Calculated properties

- ordered Zn0.75Hg0.25S [P-43m]: DFT (r2SCAN) Tr(κL)/3 at 300 K 4.336 W/m·K, direction-averaged lattice contribution to the thermal conductivity at 300 K with every element isotopically pure 4.485 W/m·K
- ZnTe (zinc telluride), +0.75% biaxial strain in the (111) plane: PET-OMAD-S (machine-learned potential) Tr(κL)/3 at 300 K 21.89 W/m·K, phonon thermal conductivity κph in the plane normal to c at 300 K 20.99 W/m·K, κL along the c axis at 300 K 23.69 W/m·K, direction-averaged lattice contribution to the thermal conductivity at 300 K with every element isotopically pure 22.76 W/m·K [measured: unstrained ZnTe (F-43m): thermal conductivity 18 W/(m K) (300 K); unstrained ZnTe (cubic, F-43m): thermal conductivity 0.18 W/(cm K) (300 K)]
- LiScPtSn intermetallic [F-43m]: DFT (r2SCAN) Tr(κL)/3 at 300 K 6.299 W/m·K, direction-averaged lattice contribution to the thermal conductivity at 300 K with every element isotopically pure 6.399 W/m·K
- SnS2 (stannic sulfide) [R-3m]: rVV10 (remark: doubtful) Tr(κL)/3 at 300 K 6.893 W/m·K, phonon thermal conductivity κph in the plane normal to c at 300 K 9.623 W/m·K, κL along the c axis at 300 K 1.434 W/m·K, direction-averaged lattice contribution to the thermal conductivity at 300 K with every element isotopically pure 7.013 W/m·K [measured: SnS2 (P-3m1): thermal conductivity 3.45 W/(m K) (nanostructure, 16 nm, in the basal plane, 295 K, microfabricated thermoelectric measurement platform)]
- AlB2N3 [Imm2], -1% uniaxial strain along [010]: PET-OMAD-S (machine-learned potential) Tr(κL)/3 at 300 K 138.4 W/m·K, direction-averaged lattice contribution to the thermal conductivity at 300 K with every element isotopically pure 146.5 W/m·K
- O4SbSc [Cmmm], +0.8% uniaxial strain along [010]: PET-OMat-S+D3(BJ) (machine-learned potential) Tr(κL)/3 at 300 K 27.63 W/m·K, direction-averaged lattice contribution to the thermal conductivity at 300 K with every element isotopically pure 27.78 W/m·K
- Al3AsSb2 [Imm2], at 1.5 GPa: PET-OMat-S (machine-learned potential) Tr(κL)/3 at 300 K 32.04 W/m·K, direction-averaged lattice contribution to the thermal conductivity at 300 K with every element isotopically pure 32.54 W/m·K
- Cd3SeTe2 [P6_3mc]: PET-MAD-S 1.6 (machine-learned potential) Tr(κL)/3 at 300 K 2.993 W/m·K, phonon thermal conductivity κph in the plane normal to c at 300 K 2.981 W/m·K, κL along the c axis at 300 K 3.017 W/m·K, direction-averaged lattice contribution to the thermal conductivity at 300 K with every element isotopically pure 3.031 W/m·K
- SiC (carborundum) [Imm2], -1.6% biaxial strain in the (100) plane: PET-OMat-S (machine-learned potential) Tr(κL)/3 at 300 K 244.9 W/m·K, direction-averaged lattice contribution to the thermal conductivity at 300 K with every element isotopically pure 265.4 W/m·K [measured: unstrained SiC (6H, P63mc): thermal conductivity 5 W/(cm K) (300 K)]
- ordered Mg0.5Cd0.5As2 [F222], 1 + 1 superlattice: DFT (r2SCAN) Tr(κL)/3 at 300 K 4.882 W/m·K, direction-averaged lattice contribution to the thermal conductivity at 300 K with every element isotopically pure 4.927 W/m·K
- Al6AsP3Sb2 [P3m1], -0.5% uniaxial strain along [0001]: PET-MAD-S 1.6 (machine-learned potential) Tr(κL)/3 at 300 K 24.72 W/m·K, phonon thermal conductivity κph in the plane normal to c at 300 K 31.41 W/m·K, κL along the c axis at 300 K 11.36 W/m·K, direction-averaged lattice contribution to the thermal conductivity at 300 K with every element isotopically pure 24.89 W/m·K
- Li2AgPO4 [I-42m]: DFT (r2SCAN) Tr(κL)/3 at 300 K 4.276 W/m·K, phonon thermal conductivity κph in the plane normal to c at 300 K 4.713 W/m·K, κL along the c axis at 300 K 3.401 W/m·K, direction-averaged lattice contribution to the thermal conductivity at 300 K with every element isotopically pure 4.311 W/m·K